DFT results

Task: estimate the DFT-r2SCAN result for CsCu2Au3 in P6/mmm.
Answer: V/N 21.0 A^3/atom

Q: What does DFT-r2SCAN give for As2 Bi3 Sb1 in Cmc21, orthorhombic?
A: The V/N is 31.7 A^3/atom.

Task: estimate the DFT-HSE06 result for Ac1 As1 O1 Zn1 in Cmcm, orthorhombic.
Answer: V/N 19.4 A^3/atom

Measurements on K1 La1 P2 S6 (P21/c) find a volume of 24.10 Å³/atom (169 K, diffraction).
Task: estimate the r2SCAN+rVV10 result for K1 La1 P2 S6 in P21/c, monoclinic.
Answer: V/N 24.0 A^3/atom

Q: What does r2SCAN+rVV10 give for Bi1 Cs4 In2 Sb3 in Cmcm, orthorhombic?
A: The V/N is 45.0 A^3/atom.

Q: What does DFT-r2SCAN give for Hf1 O3 Zn1 in R-3c, rhombohedral?
A: The V/N is 11.8 A^3/atom.

Task: estimate the r2SCAN+rVV10 result for Cd1 P4 Si2 Zn1 in I-4, tetragonal.
Answer: V/N 19.9 A^3/atom

When CuAlO2 (P63/mmc) is measured, the volume is 9.99 Å³/atom (diffraction).
Task: estimate the r2SCAN+rVV10 result for 2H-copper(I) aluminate.
Answer: V/N 9.8 A^3/atom